Volume: theory against experiment

### Pb2MgTeO6 (Fm-3m)
| source | value | notes |
|---|---|---|
| DFT (PBE) | 13.15 Å³/atom | calculated |
| SevenNet-l3i5 (machine-learned potential) | 13.16 Å³/atom | calculated |
| DFT (r2SCAN) | 12.73 Å³/atom | calculated |
| hybrid DFT (HSE06) | 12.68 Å³/atom | calculated |
| DFT (PBEsol) | 12.67 Å³/atom | calculated |
| lab | 12.79 Å³/atom | diffraction |
| lab | 12.72 Å³/atom | diffraction |

### Rb2Zr(IO3)6 (R-3)
| source | value | notes |
|---|---|---|
| DFT (r2SCAN) | 16.77 Å³/atom | calculated |
| lab | 16.42 Å³/atom | diffraction |

### LiMg3(PO4)(P2O7) (Pnma)
| source | value | notes |
|---|---|---|
| DFT (r2SCAN) | 11.04 Å³/atom | calculated |
| lab | 11.06 Å³/atom | 298 K, diffraction |

### C5H10ClN3 (P212121)
| source | value | notes |
|---|---|---|
| r²SCAN+rVV10 | 9.06 Å³/atom | calculated |
| lab | 9.40 Å³/atom | 100 K, diffraction |

### C10H8N4I4 (P-1)
| source | value | notes |
|---|---|---|
| r²SCAN+rVV10 | 14.81 Å³/atom | calculated |
| lab | 15.73 Å³/atom | 100 K, diffraction |

### double perovskite Ba2YbTaO6
| source | value | notes |
|---|---|---|
| PBE0 | 14.79 Å³/atom | calculated |
| DFT (PBE) | 15.18 Å³/atom | calculated |
| DFT (PBEsol) | 14.52 Å³/atom | calculated |
| DFT-LDA | 14.21 Å³/atom | calculated |
| hybrid DFT (HSE06) | 14.8 Å³/atom | calculated |
| lab | 14.77 Å³/atom | diffraction |

### BaAu2O4 (I41/a)
| source | value | notes |
|---|---|---|
| r²SCAN+rVV10 | 15.11 Å³/atom | calculated |
| DFT (PBEsol) | 15.06 Å³/atom | calculated |
| hybrid DFT (HSE06) | 15.3 Å³/atom | calculated |
| r²SCAN+U | 15.37 Å³/atom | calculated |
| DFT (r2SCAN) | 15.37 Å³/atom | calculated |
| lab | 15.14 Å³/atom | diffraction |

### CdCN2 (R-3m)
| source | value | notes |
|---|---|---|
| DFT-LDA | 12.59 Å³/atom | calculated |
| vdW-DF-cx | 13.23 Å³/atom | calculated |
| TM | 13.23 Å³/atom | calculated |
| DFT (r2SCAN) | 13.31 Å³/atom | calculated |
| PET-OMat-S (machine-learned potential) | 13.72 Å³/atom | calculated |
| lab | 13.10 Å³/atom | diffraction |